Within r²SCAN, Ta (space group Im-3m) is found to have an electronic density of states near the Fermi level (within about 0.2 eV) of 1.266 states/eV per atom and a Fermi-surface average of v_F of 6.125 10⁵ m/s.
Within r2SCAN+D3(BJ), MgTiSe3 (space group P4mm) is found to have a mass density of 3.598 g/cm^3, an avg. NN distance r_NN of 2.437 Å, an a-axis length of 4.942 Å, a lattice parameter c of 5.841 Å and an average distance from the Se site to its first coordination shell of 2.550 Å.
Within GGA-PBE, Cu2InGaO4 (space group P-6m2) (+1.5% uniaxial strain along [0001], other dimensions held) is found to have an avg. NN distance r_NN of 1.942 Å, a d_min(O–first shell) of 1.877 Å and a longest O bond length in the first coordination shell of 2.085 Å.
Within GGA-PBE, 2H-SiC (space group P6_3mc) ((0001) in-plane biaxial strain of +0.5%) (remark: without LO-TO splitting) is found to have a highest-frequency Γ mode without LO–TO splitting of 811 1/cm. When unstrained SiC (3C (zinc blende), F-43m) is measured, the highest zone-centre phonon is 797.5 cm⁻¹ (292 K, FTIR reflectance).